DFT results

| formula | space group | functional | volume [Å³/atom] | expt. |
|---|---|---|---|---|
| Li$_2$O$_7$SrTa$_2$ | #139 | DFT (r2SCAN) | 12 | volume = 11.83 Å³/atom (diffraction) |
| CsCl-type MgY | - | DFT (PBE) | 28 | volume = 27.65 Å³/atom (diffraction) |
| CuGe$_3$Mn$_4$O$_{12}$ | #1 | DFT (r2SCAN) | 10 | - |
| AgIn$_2$LiPo$_4$ | #7 | r2SCAN+rVV10 | 36 | - |
| AcCl$_6$Cs$_3$ | #167 | DFT (PBE) | 45 | - |
| F$_3$Mn$_2$ | #164 | r2SCAN+U | 14 | - |
| Hf$_4$IrOs$_3$ | #229 | DFT (r2SCAN) | 17 | - |
| Nb$_{13}$Ti$_4$ | #87 | DFT (PBEsol) | 17 | - |
| FrS$_2$Sc | #15 | DFT (r2SCAN) | 37 | - |
| K$_4$P$_4$WZn | #23 | DFT (PBE) | 28 | - |
| Sm2MgPtO6 | #14 | DFT (PBE) | 12 | - |
| Tl2HgO2 | Pnnm | rev-vdW-DF2 | 22 | - |